Simulation summary

Crystal  Symmetry  Functional  Remark  B/G  Longitudinal wave velocity [km/s]  Transverse sound velocity [km/s]  Average sound velocity [km/s]  Debye temperature [K]  Minimal lattice thermal conductivity (k_min) [W m⁻¹ K⁻¹]  measured
HfZrNi  Fmmm  r2SCAN  metallic, and in good metals electrons carry most of the heat  4.78  4.09  1.66  1.87  213  0.60  -
Ta4NiSi  I422  r2SCAN  metallic, and in good metals electrons carry most of the heat  1.75  5.36  3.05  3.40  403  1.0  -
BaLaMg10  Pmmm  r2SCAN  metallic, and in good metals electrons carry most of the heat  1.45  4.96  2.97  3.29  324  0.66  -
Cu3(P2O7)2  P21/c  r2SCAN  -  1.11  4.93  3.15  3.46  447  1.2  -
Sc3Ag2Sn4  C2/m  r2SCAN  metallic, and in good metals electrons carry most of the heat  2.15  3.97  2.13  2.38  249  0.57  -
V12FeSi3  Pmmm  r2SCAN  metallic, and in good metals electrons carry most of the heat  1.97  7.34  4.04  4.50  575  1.6  -
ZrIr2Si2  P4/nmm  r2SCAN  metallic, and in good metals electrons carry most of the heat  3.42  5.25  2.41  2.71  323  0.89  -
Zr2O  P312  r2SCAN  metallic, and in good metals electrons carry most of the heat  1.96  6.34  3.49  3.89  459  1.2  -
C14H14F2N2NiO10S2  P-1  r2SCAN+rVV10  -  2.52  3.67  1.87  2.10  294  0.91  -
B-Gd2O3  -  r2SCAN  -  2.36  5.23  2.72  3.05  372  1.0  Debye temperature = 362 K (polycrystal, from elastic constants, sonic resonance)
VWMn4  F-43m  r2SCAN  metallic, and in good metals electrons carry most of the heat  1.28  5.38  3.33  3.67  469  1.2  -
ScTi2Pt2In3  Amm2  r2SCAN  metallic, and in good metals electrons carry most of the heat  2.18  4.52  2.41  2.69  301  0.73  -